{"formula": "CsCl-type TlI", "sg": "Pm-3m", "case": "(110) surface, 8.9 Å film", "xc": "r2SCAN meta-GGA", "mean distance to the nearest neighbour [Å]": 3.600, "distance between the film's outermost nuclei [Å]": 5.942, "shortest distance between two atoms [Å]": 3.548}
{"formula": "HgMg₂(100) surface", "sg": "No. 62", "case": "6.1 Å thick layer", "xc": "DFT (PBEsol)", "work function [eV]": 3.6}
{"formula": "TaBiBa₂O₆", "sg": "No. 87", "case": "neutral barium vacancy (VBa), vs. pure elements, 30 atoms/cell", "xc": "DFT-LDA", "remark": "doubtful: it includes the strain energy of another functional's geometry", "formation energy [eV]": 7.3}
{"formula": "Al₂CuRh", "sg": "No. 25", "xc": "DFT (PBEsol)", "lattice constant a [Å]": 2.969, "lattice constant b [Å]": 5.960, "lattice constant c [Å]": 8.829}
{"formula": "sinoite (disilicon dinitride oxide)", "case": "(110)-oriented surface, 18.8 Å thick layer", "xc": "PBE0", "electron affinity [eV]": 2.0}
{"formula": "Ti₃HfO₈", "sg": "No. 10", "case": "chlorine incorporated on the oxygen sublattice (ClO) (site 3 of 4), Cl doping level: 12.5%", "xc": "PBE+U", "net spin moment of the cell [μB]": 1, "largest spin moment on one atom [μB]": 0.905}
{"formula": "Ga₄TeSeS₂", "sg": "No. 156", "case": "antimony incorporated on the tellurium sublattice (SbTe), 1 in every 4 substituted", "xc": "PBE+rVV10L", "remark": "doubtful: the moment doesn't fit the electron count, so bands are partly filled on this k-mesh", "net spin moment of the cell [μB]": 0.549, "largest spin moment on one atom [μB]": 0.102}
{"formula": "PbSnSe₂", "sg": "No. 123", "xc": "DFT (PBE)", "remark": "doubtful", "shear modulus (Hill average) [GPa]": 27.54, "Young's modulus (Hill average) [GPa]": 69.45, "Poisson's ratio (Hill average)": 0.261, "longitudinal speed of sound in a polycrystal [km/s]": 3.495, "transverse speed of sound in a polycrystal [km/s]": 1.988, "elastic Debye temperature [K]": 214.6}
{"formula": "Nb3Se5S", "sg": "Cm", "xc": "PBE+D3(BJ)", "volume [Å³/atom]": 21}
{"formula": "MoWSTe₃", "sg": "No. 156", "case": "neutral molybdenum-on-sulfur antisite (MoS), 24-atom simulation cell", "xc": "HSE06 hybrid DFT", "calculated widest gap near the Fermi level [eV]": 0.239, "calculated gap between filled and empty levels [eV]": 0.000}
{"formula": "1T-TiSe2", "sg": "P-3m1", "xc": "DFT-LDA", "density of states within about 0.2 eV of the Fermi level [states/eV per atom]": 0.311, "mean Fermi velocity [10⁵ m/s]": 4.427}
{"formula": "SrCaO₄(100) surface", "sg": "No. 97", "case": "12.1 Å thick layer", "xc": "PBE0@PBE", "ionization energy [eV]": 5.4}
{"formula": "SnTaS₃Se", "sg": "No. 6", "xc": "r2SCAN+D3(BJ)", "density of states within about 0.4 eV of the Fermi level [states/eV per atom]": 0.309}
{"formula": "B₂Te₅(100) surface", "sg": "No. 87", "case": "16.0 Å thick layer", "xc": "DFT (PBE)", "ionization energy [eV]": 5.0}
{"formula": "AgSbBr₄", "sg": "No. 10", "case": "atomically thin sheet, layer count 1", "xc": "PBE0@PBE", "ionization energy [eV]": 7.4}
{"formula": "PtSnS₄", "sg": "No. 10", "case": "atomically thin sheet, 3L", "xc": "DFT-LDA", "hole mass (harmonic mean over directions) [m_e]": 0.815}
{"formula": "hcp cadmium", "case": "substitutional gallium atom (GaCd), 1 in every 36 substituted", "xc": "DFT (PBEsol)", "density of states within about 0.4 eV of the Fermi level [states/eV per atom]": 0.247}
{"formula": "HgZnSTe(112̄0) surface", "sg": "No. 156", "case": "6.5 Å thick layer", "xc": "HSE06+D3(BJ)", "calculated band gap [eV]": 2.3}
{"formula": "rutile-type zirconia", "sg": "No. 136", "measured": "ZrO2 (P21/c): formation enthalpy -1101 kJ/mol (at 298.15 K)", "xc": "r2SCAN meta-GGA", "formation energy [eV/atom]": -3.7}
{"formula": "Cd4Zn2S3Se3", "sg": "P3m1", "case": "neutral Se vacancy (next to 4 Cd), 36-atom cell, from the pure elements", "xc": "DFT (PBE)", "remark": "doubtful: it includes the strain energy of another functional's geometry", "formation energy [eV]": 1.5}
{"formula": "CuPt-ordered GaInAs₂(112̄0) surface", "sg": "No. 160", "case": "6.3 Å thick layer", "xc": "PBE+D3", "remark": "doubtful: it includes the strain energy of another functional's geometry", "surface energy [J/m2]": 0.7}
{"formula": "SnNiAg₂(100) surface", "sg": "No. 129", "case": "8.3 Å thick layer", "xc": "DFT (PBEsol)", "surface energy [J/m2]": 1.1}
{"formula": "niningerite (magnesium sulfide)", "measured": "volume 17.61 Å³/atom (diffraction)", "xc": "PET-OMat-S (machine-learned potential)", "volume [Å³/atom]": 18}
{"formula": "rock-salt NaBr", "sg": "Fm-3m", "case": "(001) surface, 6.0 Å film", "xc": "DFT (PBE)", "distance between the film's outermost nuclei [Å]": 3.177}
{"formula": "carbon (C)", "sg": "No. 166", "case": "atomically thin sheet, 2L", "xc": "rev-vdW-DF2", "cleavage energy [J/m2]": 0.4}
{"formula": "TaTiO₄", "sg": "No. 119", "xc": "DFT (PBEsol)", "remark": "doubtful", "density of states within about 0.4 eV of the Fermi level [states/eV per atom]": 0.506, "spin polarisation near the Fermi level [%]": 74.14}
{"formula": "MoSSe", "sg": "No. 186", "case": "atomically thin sheet, 2L", "xc": "DFT-LDA", "remark": "doubtful", "electron affinity [eV]": 5.2}
{"formula": "boron antimonide (BSb)", "case": "silicon incorporated on the boron sublattice (SiB) in a sheet, 1 in every 16 substituted", "xc": "DFT (PBEsol)", "electron affinity [eV]": 4.6}
{"formula": "gallium(II) sulfide (GaS)", "sg": "No. 166", "case": "atomically thin sheet, layer count 1", "measured": "GaS (3-layer polytype, R-3m): band gap 2.55 eV (film, room-temperature photoluminescence)", "xc": "PBE+D3(BJ)", "calculated band gap [eV]": 2.4}
{"formula": "Au₂Cs₂Br₃Cl₃(110) surface", "sg": "No. 42", "case": "16.1 Å thick layer", "xc": "DFT-LDA", "remark": "doubtful: the k-mesh, or the interpolation on it, may be too coarse", "electron affinity [eV]": 5.6}
{"formula": "HfSTe", "sg": "No. 156", "case": "atomically thin sheet, layer count 1", "xc": "PBE+D3(BJ)", "cleavage energy [J/m2]": 0.4}
{"formula": "alpha-tin monoxide", "sg": "No. 129", "case": "atomically thin sheet, 2L", "measured": "SnO (P4/nmm): electron affinity 3.8 eV (printed film about 4 nm thick, UPS)", "xc": "PBE+D3", "electron affinity [eV]": 3.3}